Computed values

[evGW0@PBEsol] Rb2AgBr7 [I4/mmm]: calculated electronic band gap = 1.89 eV
[HSE06@PBE] NaMgSb [P4/nmm], +1% uniaxial strain along [110]: calculated electronic band gap = 1.58 eV
[r²SCAN] Al4NbC5 [I4/m], on the lattice of Hf4NbC5: calculated electronic band gap = 0.00 eV
[HSE06] scheelite-type yttrium orthovanadate [I41/a], +1.2% biaxial strain in the (100) plane: calculated electronic band gap = 4.46 eV [experiment: unstrained YVO4 (zircon, I41/amd): band gap 3.8 eV (single crystal, optical absorption and reflectance)]
[LDA] CoPt [P-3m1], on the lattice of CoNi: calculated electronic band gap = 0.00 eV [experiment: unstrained CoPt (phase not stated): band gap 0 eV (metallic, no gap)]
[HSE06+D3] ordered Al0.5In0.25Ga0.25Se0.5S0.5 [Cm], Cm order with 0% unlike pairs: calculated electronic band gap = 2.28 eV
[r²SCAN] BaAgPTe4 [I-4]: calculated electronic band gap = 0.62 eV
[optB88-vdW] UIn [P4/mmm]: calculated electronic band gap = 0.00 eV